Within rev-vdW-DF2, Al3InP4 (space group P-43m) (on the lattice of Al3InAs4) is found to have a calculated Eg (direct) of 1.413 eV.
Within PET-MAD-S 1.6+D3(BJ) (machine-learned potential), wurtzite HgTe (space group P63mc) (+1.5% biaxial strain in the (11-20) plane) (remark: without LO-TO splitting) is found to have a highest optical phonon frequency at Γ of 139 cm⁻¹. Measurements on HgTe (zinc blende, F-43m) find a highest zone-centre phonon of 116 cm⁻¹ (film, 1.5 K, resonant Raman scattering).
K₂Fe₃O₄ (space group C2/c) was studied in DFT (r2SCAN), where its calculated Eg sampled on the k-grid (possibly larger than the full-zone gap, set to 0 when less than 0.1 eV) equals 0.10 eV.
Within rev-vdW-DF2, ordered Ta₀.₇₅Nb₀.₂₅N (space group C2) ([010]–[100] shear strain: +2.25%) (remark: doubtful) is found to have a conduction-band effective mass of 0.57 mₑ.
InGa₂P₃ (space group I-4m2) (biaxially strained by +2.25% in the (110) plane) was studied in GLLB-SC, where its calculated Eg (direct) equals 1.817 eV.
BaFe₂S₃ (space group Cmcm) (uniaxial strain ε = +0.75% along [100]) was studied in PET-MAD-S 1.6 (machine-learned potential), where its volume per atom equals 20 Å^3/atom. As measured, unstrained BaFe2S3 (Cmcm) has a volume of 21.70 Å³/atom (diffraction).
barium monoxide (space group Fm-3m) (with the lattice vectors of SrO) was studied in DFT (PBE) (remark: doubtful; without LO-TO splitting), where its highest optical phonon frequency at Γ equals 168 cm⁻¹. In the lab, unstrained BaO (rock salt, Fm-3m) shows a zone-centre TO phonon of 4.32 THz (300 K, inelastic neutron scattering).
Co₂Cu₃ (space group R-3m) (biaxially strained by +1% in the (0001) plane) was studied in DFT (PBE), where its volume per atom equals 12 Å^3/atom.